Simulation summary

r2SCAN+rVV10 run on Cs3AuI2 (I4/mmm) finished: atomic volume = 53 Å³ per atom
DFT (r2SCAN) run on Y5GaAl2Si7 (P-6m2) finished: atomic volume = 20 Å³ per atom
DFT (LDA) run on AcTeSe (P4/nmm) finished: atomic volume = 29 Å³ per atom
r2SCAN+rVV10 run on Rb2MgSiS4 (C2) finished: atomic volume = 28 Å³ per atom
r2SCAN+rVV10 run on KPb2SbTe4 (R-3m) finished: atomic volume = 35 Å³ per atom
DFT (r2SCAN) run on KHoTi2O6 (Pm), ISPIN = 1 finished: atomic volume = 11 Å³ per atom
r2SCAN+rVV10 run on rorisite (calcium fluorochloride) finished: atomic volume = 17 Å³ per atom; vs measured: volume 17.23 Å³/atom (diffraction)
DFT (r2SCAN) run on NaBi3S2 (P-3m1) finished: atomic volume = 27 Å³ per atom
r2SCAN+rVV10 run on K2MnSbCl (P4/nmm) finished: atomic volume = 30 Å³ per atom
DFT (r2SCAN) run on bismuth oxyfluoride (BiOF) (P213) finished: atomic volume = 17 Å³ per atom; vs measured: BiOF (P4/nmm): volume 14.66 Å³/atom (diffraction)
r2SCAN+rVV10 run on Tl2ThSnTe4 (P2/c) finished: atomic volume = 36 Å³ per atom
DFT (r2SCAN) run on Nb2PtAl (Fm-3m) finished: atomic volume = 17 Å³ per atom
DFT (r2SCAN) run on lithium cyanamide (Li2CN2) (P63/mmc) finished: atomic volume = 11 Å³ per atom; vs measured: Li2CN2 (I4/mmm): volume 11.78 Å³/atom (diffraction)
r2SCAN+rVV10 run on KAuSe2 (P4/mbm) finished: atomic volume = 27 Å³ per atom; vs measured: volume 27.16 Å³/atom (diffraction)
r2SCAN+rVV10 run on boron phosphate (BPO4) (P21/c) finished: atomic volume = 13 Å³ per atom; vs measured: BPO4 (P3121): volume 9.48 Å³/atom (diffraction)
DFT (r2SCAN) run on ZrMo2C (I4/mmm) finished: atomic volume = 15 Å³ per atom